orthorhombic ZrTiO4 (zirconium titanate) [Pmn21], (100) face, d_slab = 5.8 Å / HSE06 / calculated E_gap 5.74 eV; vs experiment: bulk ZrTiO4 (alloy, Pbcn): band gap = 3.65 eV (diffuse reflectance at room temperature)